First-principles data

ScIn2GaN4 (R-3m) by DFT (PBEsol) → computed E_g (direct) 1.287 eV
TiTaNbO6 (C2/m, No. 12) by DFT (PBEsol) → unit-cell parameter a 8.924 angstrom, unit-cell parameter b 6.877 angstrom, cell parameter along the c axis 7.285 angstrom
SnMoSe4 (P2_1/m, No. 11) by revPBE (remark: doubtful: it includes the strain energy of another functional's geometry) → formation energy from the elements -0.25 eV per atom
Y4InCu3 (Im-3m) by r2SCAN meta-GGA → cell volume per atom 22.6 Å3/atom
MgPbSSe (R3m, No. 160) by SevenNet-0 (machine-learned potential) → formation energy from the elements -0.90 eV per atom
delta′-Ti2N, (110) face, 7.3 Å film by DFT (PBE) (remark: doubtful: it includes the strain energy of another functional's geometry) → E_surf 2.72 J m⁻²
zinc-blende InSb (F-43m, No. 216), (110) face, 6.9 Å film by r2SCAN meta-GGA → average nearest-neighbor distance 2.836 angstrom, film thickness (nucleus to nucleus) 5.180 angstrom, closest atom–atom distance 2.823 angstrom
NiCu3 (R-3m, No. 166), (11-20) face, 7.5 Å film by DFT (PBE) → density of electronic states g(E) within roughly 0.2 eV on either side of the Fermi level 0.590 states/eV per atom, degree of spin polarisation around E_F -23.87 %, largest atomic spin magnetic moment 0.524 μ_B
A15 Nb3Al (Pm-3n) by DFT (PBEsol) → formation energy from the elements -0.18 eV per atom [lab value: formation enthalpy -77 kJ/mol (powder, 298 K, Knudsen effusion vapour pressure)]
YNbO4 (P2/c, No. 13), neutral H_i, 24-atom cell, from the pure elements by r2SCAN+rVV10 (remark: doubtful: it includes the strain energy of another functional's geometry) → formation energy E_f 1.87 eV
Al (Fm-3m, No. 225), (111) face, 11.5 Å film by r2SCAN meta-GGA → E_surf 0.94 J m⁻² [lab value: Al (Fm-3m): mean surface energy 1.08 J/m² (solid at melting point)]
C (I4_1/amd, No. 141), neutral H_i, under -1% of biaxial strain in the (001) plane, 32-atom cell, from the pure elements by MACE-MPA-0 (machine-learned potential) → formation energy E_f 3.84 eV
CaCo2As2 (I4/mmm), neutral As-on-Co antisite, 25-atom cell, from the pure elements by DFT (PBEsol) → formation energy E_f 2.46 eV
TiNbSi4 (F222, No. 22), (110) face, 4.1 Å film by DFT-LDA → vacuum work function 4.39 eV
CrTaO4 (I4_1md, No. 109), (110) face, 7.0 Å film by r2SCAN+rVV10 → E_vac − E_CBM 5.10 eV
D0a TaNi3 by DFT (PBE) → formation energy from the elements -0.36 eV per atom
Ga2AlN3 (Cm, No. 8), Mg_Al (site 2 of 2), 25% Mg by DFT-LDA → computed largest E_g near the Fermi energy 2.438 eV, computed E_LUMO − E_HOMO 0.000 eV [lab value: Ga2AlN3 (alloy, P63mc): band gap 4.09 eV (film, photoluminescence peak)]
MgZnIn4O8 (F-43m) by DFT-LDA → mean electronic dielectric constant ε_∞ 4.347, zero-frequency electronic refractive index (directional average) 2.085, n_e − n_o 0.000
TiTaC2 (R-3m, No. 166) by DFT (PBEsol) → formation energy from the elements -0.86 eV per atom
Li3PS4 (I-42m, No. 121), (100) face, 14.0 Å film by r2SCAN meta-GGA → E_vac − E_CBM 3.72 eV
Ge7C (P-43m, No. 215), neutral Vac_C, 32-atom cell, C-rich by DFT (PBE) → formation energy E_f -0.52 eV
Pb3HfZrTiO9 (P3m1, No. 156) by WC (remark: doubtful: it includes the strain energy of another functional's geometry) → formation energy from the elements -2.51 eV per atom
L10 NiPt (P4/mmm, No. 123), (110) face, 9.5 Å film by DFT (PBEsol) → vacuum work function 5.42 eV
SnSiO4 (Cmmm, No. 65) by DFT (PBE) (remark: doubtful: it includes the strain energy of another functional's geometry) → formation energy from the elements -1.99 eV per atom